hybrid DFT (HSE06) gives a neutral hydrogen interstitial in orthorhombic Al3Ga2As4Sb (Imm2, orthorhombic) (simulation box of 30 atoms) a calculated largest Eg near the Fermi energy of 1.333 eV and a calculated energy separation between the highest filled and lowest empty states of 0.000 eV.
DFT (r2SCAN) gives Al2Se2Te (I41md) a calculated largest Eg near the Fermi energy of 2.930 eV and a calculated energy separation between the highest filled and lowest empty states of 2.930 eV.
r2SCAN+D3(BJ) predicts that a neutral S vacancy (site 1 of 3) in MgAg2GeS4 (Pmn21) (32-atom cell) has a calculated largest Eg near the Fermi energy of 1.776 eV and a calculated energy separation between the highest filled and lowest empty states of 1.776 eV.
AM05+SOC gives P substituting for Te (next to 5 La and 1 Te) in La3NTe3 (C2/m) (16.7% P) (remark: doubtful) a calculated largest Eg near the Fermi energy of 0.645 eV.
r2SCAN50 predicts that a tin atom occupying an antimony lattice site in monoclinic ordered AlAs0.6Sb0.4 (Cm, monoclinic) (1-in-6 replacement) (remark: doubtful: a missing or small moment may come from starting with too little spin, or none) has a calculated largest Eg near the Fermi energy of 1.095 eV, a net μ_spin per cell of 0.000 Bohr magnetons and a largest on-site spin moment of 0.000 Bohr magnetons.
PBE0@PBE predicts that a neutral missing fluorine atom in cubic LuYF6 (Fm-3m, cubic) (simulation box of 32 atoms) has a calculated largest Eg near the Fermi energy of 6.792 eV, a calculated energy separation between the highest filled and lowest empty states of 2.000 eV, a net μ_spin per cell of 1 Bohr magnetons and a largest on-site spin moment of 0.089 Bohr magnetons.
hybrid DFT (HSE06) predicts that orthorhombic Cs4H3Br (Pmmm, orthorhombic) has a calculated largest Eg near the Fermi energy of 3.475 eV and a calculated energy separation between the highest filled and lowest empty states of 3.475 eV.
Experiment gives InAs (wurtzite, P63mc) a band gap of 0.48 eV (nanostructure, 10 K, polarized photocurrent spectroscopy). PBE0-1/3 predicts that a niobium atom occupying an indium lattice site in wurtzite indium(III) arsenide (1-in-18 replacement) (remark: doubtful) has a calculated largest Eg near the Fermi energy of 1.587 eV and a net μ_spin per cell of 2 Bohr magnetons.
DFT (r2SCAN) predicts that a hydrogen atom occupying an oxygen lattice site (site 2 of 4) in orthorhombic Ti3Ba4O10 (Fmm2, orthorhombic) (1-in-20 replacement) (remark: doubtful: the moment doesn't fit the electron count, so bands are partly filled on this k-mesh) has a calculated largest Eg near the Fermi energy of 2.240 eV and a calculated energy separation between the highest filled and lowest empty states of 0.000 eV.
HISS predicts that monoclinic Ti2Al2GeO9 (C2/m, monoclinic) has a calculated largest Eg near the Fermi energy of 4.783 eV and a calculated energy separation between the highest filled and lowest empty states of 4.783 eV.
HISS predicts that orthorhombic In8PAs6Sb (Fmm2, orthorhombic) has a calculated largest Eg near the Fermi energy of 0.699 eV and a calculated energy separation between the highest filled and lowest empty states of 0.699 eV.
SG4 gives Sn substituting for Hg in CdHgZnS3 (P21) (1 in 6) a calculated largest Eg near the Fermi energy of 0.436 eV and a calculated energy separation between the highest filled and lowest empty states of 0.436 eV.